When Ge4 S1 Se2 Te1 (P4/mmm, #123) is calculated with revTPSS, the ΔE_f is -0.18 eV per atom. When B1 Cu6 Y2 (Fm-3m, #225) is calculated with r2SCAN+rVV10, the volume per atom is 14.6 Å3/atom. When Au1 Ga1 Mg1 (F-43m, #216) is calculated with HISS, the calculated bandgap is 0.00 eV. We ran r2SCAN+rVV10 on Ni3Ag3Sn2 (P-6m2) and found that its ΔE_f is 0.11 eV per atom. We ran DFT (PBEsol) on Al1 O6 Sc1 W1 (P-31c, #163) and found that its stiffness matrix element C13 is 114.8 GPa, its stiffness matrix element C33 is 230.9 GPa, its stiffness matrix element C44 is 90.62 GPa, its Poisson's ratio (Hill) is 0.284, its longitudinal acoustic velocity (polycrystalline average) is 7.097 km/s and its v_t (polycrystal) is 3.895 km/s. We ran WC on Cu6 Ge2 S1 (P-62m, #189) (remark: doubtful: it relaxed to a cell whose proportions differ from the given one's by over 8%) and found that its density of states within about 0.2 eV of the Fermi energy is 0.252 states/eV per atom. When Cd2 Hf1 O4 (C2/m, #12) (biaxially strained by +1.5% in the (001) plane) is calculated with r2SCAN meta-GGA, the volume per atom is 13.8 Å3/atom. When Cd1 Pb1 S1 Se1 (P3m1, #156) is calculated with MVS, the hole eff. mass (directional harmonic avg.) is 0.948 m0. When SrZrAg2 (P4/mmm) is calculated with r2SCAN meta-GGA, the ρ is 6.777 g/cc, the average nearest-neighbor distance ⟨d_NN⟩ is 3.059 Å, the cell parameter a is 3.575 Å, the c-axis lattice parameter is 7.564 Å and the mean distance between the silver site and the 5 closest atoms is 2.962 Å. We ran DFT (PBEsol) on Al1 K3 P2 (Ibam, #72) and found that its volume per atom is 28.4 Å3/atom. Experiment gives Al1 K3 P2 (P-1) a volume of 29.67 Å³/atom (diffraction). When Se5 Sn4 Sr1 (Immm, #71) is calculated with HSE06 hybrid DFT, the volume per atom is 28.1 Å3/atom. We ran rSCAN on TiW2N3 (P63mc) and found that its density of states within about 0.4 eV of the Fermi energy is 0.515 states/eV per atom. When ordered Al0.5Ga0.5N (Pmc2_1, #26) is calculated with LC-ωPBE, the calculated smallest direct gap is 9.839 eV. We ran rev-vdW-DF2 on Hf1 N3 Nb1 Zr1 (P3m1, #156) (biaxially strained by -2.25% in the (0001) plane) and found that its volume per atom is 11.2 Å3/atom. We ran DFT-LDA on Al3 Au1 Ru2 (Cmmm, #65) and found that its volume per atom is 13.6 Å3/atom. We ran r2SCAN meta-GGA on Cu1 Ga1 Mn1 (P6_3/mmc, #194) and found that its calculated bandgap is 0.00 eV. We ran AM05 on In1 N4 Sc1 Y2 (I4/mmm, #139) and found that its conduction-band effective mass is 0.12 m0. When Pd3 Si2 Zr1 (P6/mmm, #191) is calculated with DFT (PBEsol), the calculated bandgap is 0.00 eV. We ran SevenNet-0 (machine-learned potential) on K1 Li1 S1 (P-6m2, #187) and found that its stiffness matrix element C44 is 11.61 GPa, its Poisson's ratio (Hill) is 0.226, its longitudinal acoustic velocity (polycrystalline average) is 5.133 km/s, its v_t (polycrystal) is 3.055 km/s and its Debye temperature from elastic wave velocities is 351.3 K. We ran DFT (PBEsol) on Al1 Mn1 (P4/mmm, #123) (remark: without LO-TO splitting) and found that its highest optical phonon frequency at Γ is 350 cm^-1. When Mg1 O1 Se1 (P2_13, #198) is calculated with r2SCAN meta-GGA, the ΔE_f is -1.44 eV per atom. We ran HISS on Hf2 Ru1 Ti2 (R-3m, #166) and found that its density of states within about 0.2 eV of the Fermi energy is 0.318 states/eV per atom, its Voigt–Reuss–Hill shear modulus is 102.6 GPa, its Young's modulus (Voigt–Reuss–Hill average) is 252.8 GPa, its stiffness matrix element C11 is 290.1 GPa, its stiffness matrix element C12 is 93.91 GPa and its stiffness matrix element C13 is 78.42 GPa. When Cu1 Mg1 Rh1 Zn1 (Pmmm, #47) is calculated with HSE06 hybrid DFT, the ΔE_f is -0.42 eV per atom. When Cu1 Ir1 Sc2 (Fm-3m, #225) (biaxially strained by +2.4% in the (110) plane) is calculated with DFT-LDA (remark: without LO-TO splitting), the highest optical phonon frequency at Γ is 280 cm^-1. When B1 La1 Pt3 (Pm-3m, #221) is calculated with HSE06 hybrid DFT, the volume per atom is 17.0 Å3/atom. We ran HSE06 hybrid DFT on MoTi2SiC4 (P3m1) and found that its density of states within about 0.2 eV of the Fermi energy is 0.280 states/eV per atom. We ran r2SCAN meta-GGA on SrAl2B2O7 (R32) and found that its ΔE_f is -3.11 eV per atom. We ran r2SCAN meta-GGA on CaZnGa3 (I-4m2) and found that its basal-plane resistivity due to electron-phonon scattering at 300 K is 10.56 uOhm cm, its phonon contribution to the c-axis resistivity at 300 K is 29.08 uOhm cm, its e-ph coupling constant is 0.331 and its electron MFP at 300 K is 15.19 nm. When HgTe (P3221) (+1% biaxial strain in the (11-20) plane) is calculated with AM05, the strain energy per atom is 1.272 meV per atom and the average of the two in-plane principal stresses (tension taken as positive) is 0.754 GPa. When Ru3 Ta1 Ti1 W1 (P3m1, #156) is calculated with optB86b-vdW, the ΔE_f is -0.23 eV per atom. When La1 Pd2 Y1 (P4/mmm, #123) is calculated with DFT (PBEsol), the directionally averaged resistivity–mean free path product is 9.277 10⁻¹⁶ Ω m², the in-plane ρλ product is 8.815 10⁻¹⁶ Ω m², the ρ × λ parallel to the c axis is 10.36 10⁻¹⁶ Ω m², the Poisson's ratio (Hill) is 0.379, the longitudinal acoustic velocity (polycrystalline average) is 3.770 km/s and the v_t (polycrystal) is 1.662 km/s. We ran PET-MAD-S 1.6 (machine-learned potential) on Cl6 Ir1 Li1 Rb2 (I4/m, #87) (remark: doubtful) and found that its frequency of the lowest Γ-point optical mode (negative values denote imaginary frequencies) is 35.59 cm^-1.